* GeSi2O6 in No. 5: PET-OMAD-S (machine-learned potential) average volume per atom 13.1 Å3/atom
* PbSi2C2Sn in No. 44, at 3 GPa: r²SCAN average volume per atom 17.5 Å3/atom
* CsCl-type LuHg in Pm-3m: PET-OMat-S (machine-learned potential) average volume per atom 24.2 Å3/atom [experiment: volume 23.46 Å³/atom (diffraction)]
* SnGeSi2O8 in No. 6, +2.4% uniaxial strain along [001]: r²SCAN CBM effective mass 0.36 m₀
* tungsten oxide WO3 in No. 221, +0.8% biaxial strain in the (110) plane: DFT-LDA strain-induced change in total energy 2.316 meV/atom, mean biaxial stress (tension positive) 3.645 GPa
* strontium hafnium tin oxide Sr2HfSnO6 in No. 83: SevenNet-0 (machine-learned potential) (remark: without LO-TO splitting) highest phonon wavenumber at q = 0 (without LO–TO splitting) 728 cm⁻¹
* HfSi5N8 in No. 6: PET-OMAD-S (machine-learned potential) E_form -1.20 eV atom⁻¹
* Ag-Cu-In compound Ag5CuIn2 in No. 25, +1% uniaxial strain along [010]: PET-OMAD-S (machine-learned potential) strain-induced change in total energy 0.222 meV/atom, uniaxial normal stress (compression negative) 0.319 GPa
* Fe4CoB2As in I4/mcm: GGA-PBE net magnetic moment μ 0.89 μB/atom
* LiNiO2 in P4/mmm, -0.75% biaxial strain in the (110) plane: GGA-PBE average volume per atom 8.0 Å3/atom
* rubidium strontium arsenide Rb5Sr2As3 in No. 139: MACE-MPA-0 (machine-learned potential) G_Hill 9.80 GPa, polycrystalline Young's modulus (Hill) 24.66 GPa, elastic stiffness constant C11 31.68 GPa, elastic stiffness constant C12 14.73 GPa, elastic stiffness constant C13 8.89 GPa, elastic stiffness constant C33 26.77 GPa
* CdAgCu in Imma, +1% biaxial strain in the (010) plane: AM05 electronic density of states near the Fermi level (within about 0.2 eV) 0.343 states/eV per atom